Computed values

1. Br$_{6}$IRb in R$\bar{3}$m, No. 166: GGA-PBEsol volume 37 A^3/atom
2. TiAl3-type Pt$_{3}$V, +1.5% (100) biaxial strain: r²SCAN net magnetic moment μ 0.3 μB per atom [lab value: unstrained Pt3V (I4/mmm): saturation moment per atom 0.025 μB (4.2 K, high-field magnetization to 150 kOe)]
3. As$_{2}$Mg$_{2}$O$_{8}$Sr in R$\bar{3}$, No. 148: GGA-PBEsol volume 12 A^3/atom
4. BaSr2O3 in C2/c: r²SCAN+D4 E$_{form}$ -2.9 eV atom⁻¹
5. Al2SeSCl2 in Pm, +2.4% uniaxial strain along [010]: rev-vdW-DF2 m$_{e}$* 0.33 m_e
6. Hg$_{4}$STe$_{3}$ in R3m, No. 160: HSE calculated band gap 0.0 eV
7. LuMn2Sn2 in I4/mmm: r²SCAN (remark: not the ground state) volume 22 A^3/atom
8. AlCu$_{2}$FeO$_{4}$ in P$\bar{3}$m1, No. 164, (10$\bar{1}$0)-plane biaxial strain: +3%, cell clamped out of plane: GGA-PBEsol N(E) within ~0.2 eV of E$_{F}$ 0.422 states/eV per atom, spin polarization near E$_{F}$ -98.71 %, maximum local spin moment 1.014 μB, average of the two in-plane principal stresses (tension taken as positive) 13.61 GPa